AgMgBO3 [P63/mmc]
functional: DFT-PBEsol
lowest optical phonon at the zone centre (negative if imaginary): -238.2 cm⁻¹
mean electronic relative permittivity: 4.085
long-wavelength refractive index (mean over directions): 2.021

monoclinic AlN3Sc2 [C2/c, no. 15], +0.5% biaxial strain in the (100) plane
functional: DFT-PBEsol
energy relative to the unstrained cell: 0.671 meV/atom
mean in-plane stress, positive in tension: 2.581 GPa

monoclinic Ni2PdPt [C2/m, no. 12], -2% biaxial strain in the (001) plane
functional: EAM (force field)
energy relative to the unstrained cell: 7.117 meV/atom
mean in-plane stress, positive in tension: -4.560 GPa

cubic AgBr6InRb2 [Fm-3m, no. 225], -2.4% biaxial strain in the (001) plane
functional: DFT-PBEsol
volume: 31.1 Å³ per atom

HfPtS4 [C2/m]
functional: rVV10
computed smallest direct gap: 0.767 eV

K2PtBr6 [Fm-3m], at 2 GPa
functional: DFT (LDA)
remark: without LO-TO splitting
highest zone-center phonon: 258 cm⁻¹
measured: K2PtBr6 (cubic, Fm-3m) at ambient pressure: highest zone-centre phonon 251 cm⁻¹ (powder, infrared and INS)

SSeZr, two-dimensional structure
functional: DFT-r2SCAN
hole mass (harmonic mean over directions): 0.237 m_e

hexagonal ordered W0.8Mo0.2N [P-6m2, no. 187], +1% uniaxial strain along [0001]
functional: DFT-r2SCAN
volume: 10.3 Å³ per atom